We ran r2SCAN + SOC on Ag1 Cl6 Na1 Sn2 in R3, rhombohedral and found that its E<sub>g</sub> (r2SCAN+SOC) is 3.54 eV.

We ran r2SCAN + SOC on H5 Nb1 Sr1 in Pnnm, orthorhombic and found that its E<sub>g</sub> (r2SCAN+SOC) is 0.16 eV.

When S1 Se3 Sn2 in P-1, triclinic is calculated with r2SCAN + SOC, the E<sub>g</sub> (r2SCAN+SOC) is 0.70 eV.

When SrS in Pm-3m is calculated with r2SCAN + SOC, the E<sub>g</sub> (r2SCAN+SOC) is 2.21 eV. Experiment gives SrS (rock salt, Fm-3m) a band gap of 4.3 eV (indirect).

We ran r2SCAN + SOC on Ba1 Cu2 Se4 Zr1 in I222, orthorhombic and found that its E<sub>g</sub> (r2SCAN+SOC) is 1.19 eV.

When In1 Li1 Pd1 Th1 in F-43m, cubic is calculated with r2SCAN + SOC, the E<sub>g</sub> (r2SCAN+SOC) is 0.12 eV.

When Ga2 Mg1 Se3 Te1 in P1, triclinic is calculated with r2SCAN + SOC, the E<sub>g</sub> (r2SCAN+SOC) is 2.13 eV.

When Al1 Ga1 Hg1 Te4 in I-4, tetragonal is calculated with r2SCAN + SOC, the E<sub>g</sub> (r2SCAN+SOC) is 1.28 eV.

When Ca1 Cl5 Cs1 Rb2 in Immm, orthorhombic is calculated with r2SCAN + SOC, the E<sub>g</sub> (r2SCAN+SOC) is 5.41 eV.

We ran r2SCAN + SOC on Bi2 O5 Sr2 in P2<sub>1</sub>/m, monoclinic and found that its E<sub>g</sub> (r2SCAN+SOC) is 2.63 eV.

When As2 Ca1 Hf1 O8 in I-4m2, tetragonal is calculated with r2SCAN + SOC, the E<sub>g</sub> (r2SCAN+SOC) is 4.44 eV.

When Cl1 In1 Pb1 S2 in P2<sub>1</sub>/m, monoclinic is calculated with r2SCAN + SOC, the E<sub>g</sub> (r2SCAN+SOC) is 1.75 eV.

We ran r2SCAN + SOC on half-Heusler LaPdBi and found that its E<sub>g</sub> (r2SCAN+SOC) is 0.18 eV. Experimentally, it has a band gap of 0.05 eV (polycrystal, Arrhenius slope of high-temperature resistivity).

We ran r2SCAN + SOC on Cs2PbCdBr6 in Fm-3m and found that its E<sub>g</sub> (r2SCAN+SOC) is 2.05 eV.

We ran r2SCAN + SOC on C<sub>7</sub>H<sub>6</sub>FNO in P2<sub>1</sub>/c, monoclinic and found that its E<sub>g</sub> (r2SCAN+SOC) is 3.92 eV.

We ran r2SCAN + SOC on C<sub>14</sub>H<sub>8</sub>Cl<sub>2</sub>O<sub>2</sub> in P2/c, monoclinic and found that its E<sub>g</sub> (r2SCAN+SOC) is 2.35 eV.

When La2 Na3 S6 Y1 in C2/m, monoclinic is calculated with r2SCAN + SOC, the E<sub>g</sub> (r2SCAN+SOC) is 2.86 eV.

When Cu1 P1 S3 Tl1 in P2<sub>1</sub>/c, monoclinic is calculated with r2SCAN + SOC, the E<sub>g</sub> (r2SCAN+SOC) is 2.02 eV.

We ran r2SCAN + SOC on Ba4 P2 Se1 in I4<sub>1</sub>/amd, tetragonal and found that its E<sub>g</sub> (r2SCAN+SOC) is 1.10 eV.

We ran r2SCAN + SOC on Cl6 Cu1 Pt1 Tl1 in P312, trigonal and found that its E<sub>g</sub> (r2SCAN+SOC) is 0.13 eV.

When Br8 O1 Ru2 in C2/m, monoclinic is calculated with r2SCAN + SOC, the E<sub>g</sub> (r2SCAN+SOC) is 0.41 eV.

When C10H16Cl3N5Os in C2/c is calculated with r2SCAN + SOC, the E<sub>g</sub> (r2SCAN+SOC) is 2.03 eV.

When Pa2SCl8 in C2/m is calculated with r2SCAN + SOC, the E<sub>g</sub> (r2SCAN+SOC) is 1.58 eV.

We ran r2SCAN + SOC on GeAsTe in Pnna and found that its E<sub>g</sub> (r2SCAN+SOC) is 1.15 eV.